First-principles data

Within GGA-PBEsol, LiScO<sub>2</sub> [R-3m] is found to have an incompressibility of 115 GPa. Experiment gives TiH2 (I4/mmm) a bulk modulus of 146 GPa (powder, synchrotron X-ray diffraction in a diamond anvil cell to 34 GPa). TiH2 [Fm-3m] (on the lattice of ZrH2) was studied in PET-MAD-S 1.6 (machine-learned potential), where its incompressibility equals 49 GPa. RhNiAl2 [P4/mmm] was studied in MACE-MPA-0 (machine-learned potential), where its incompressibility equals 182 GPa. Ga<sub>2</sub>PAs [P-4m2] (with the lattice vectors of In<sub>2</sub>PAs) was studied in GFN1-xTB (tight binding), where its incompressibility equals 28 GPa. Within GGA-PBEsol, InGaSb<sub>2</sub> [P3m1] is found to have an incompressibility of 46 GPa. Experiment gives Se (P3121) a bulk modulus of 9.1 GPa (hexagonal, 298 K). Within PBE+D3(BJ), Se [P3<sub>1</sub>21] is found to have an incompressibility of 28 GPa. Within GGA-PBE, Sc<sub>2</sub>GaAlO<sub>6</sub> [R3] (with the lattice vectors of Sc<sub>2</sub>InAlO<sub>6</sub>) is found to have an incompressibility of 102 GPa. Nb4CN3 [P-3m1] was studied in PET-MAD-S 1.6 (machine-learned potential), where its incompressibility equals 267 GPa. Within MACE-MPA-0 (machine-learned potential), Pb<sub>3</sub>C<sub>2</sub>Ge [Cm] is found to have an incompressibility of 56 GPa. Within PET-OMat-S (machine-learned potential), NbWNiSi<sub>6</sub> [I4mm] is found to have an incompressibility of 176 GPa. Within GGA-PBE, BaCaHf<sub>2</sub>O<sub>6</sub> [P4/mmm] is found to have an incompressibility of 162 GPa. Within Stillinger-Weber (force field), CdZn<sub>7</sub>S<sub>6</sub>Te<sub>2</sub> [P3m1] is found to have an incompressibility of 100 GPa. TaAs [I4<sub>1</sub>md] was studied in PET-OMat-S (machine-learned potential), where its incompressibility equals 175 GPa. PdSi<sub>2</sub> [I4/mcm] was studied in GGA-PBEsol, where its incompressibility equals 152 GPa. Experiment gives Fe (Im-3m) a bulk modulus of 165 GPa. α-Fe was studied in GGA-PBE, where its incompressibility equals 188 GPa. MgHfO<sub>3</sub> [Cm] was studied in SevenNet-l3i5 (machine-learned potential), where its incompressibility equals 164 GPa. InAlN<sub>2</sub> [P3m1] was studied in PET-OMat-S (machine-learned potential), where its incompressibility equals 147 GPa. Pt<sub>3</sub>Sn [Pm-3m] (with the lattice vectors of Ti<sub>3</sub>Sn) was studied in PET-MAD-S 1.6 (machine-learned potential), where its incompressibility equals 134 GPa. Within MACE-MPA-0 (machine-learned potential), B<sub>3</sub>Al<sub>3</sub>P<sub>5</sub>As [Pmm2] is found to have an incompressibility of 79 GPa. Experimentally, GaP (zincblende, F-43m) has a bulk modulus of 91 GPa. wurtzite GaP [P63mc] was studied in GGA-PBE, where its incompressibility equals 76 GPa. W<sub>3</sub>Re [P2/m] was studied in PET-MAD-S 1.6 (machine-learned potential), where its incompressibility equals 243 GPa. Pt<sub>2</sub>HfSi [P2<sub>1</sub>/m] was studied in PET-OMat-S (machine-learned potential) (remark: doubtful: it relaxed to a cell whose proportions differ from the given one's by over 8%), where its incompressibility equals 144 GPa. CsRb<sub>3</sub>H<sub>2</sub>Br<sub>2</sub> [I4/mmm] was studied in GGA-PBE, where its incompressibility equals 11 GPa. NiSn [Pm-3m] (with the lattice vectors of NiAl) was studied in GGA-PBEsol, where its incompressibility equals 440 GPa.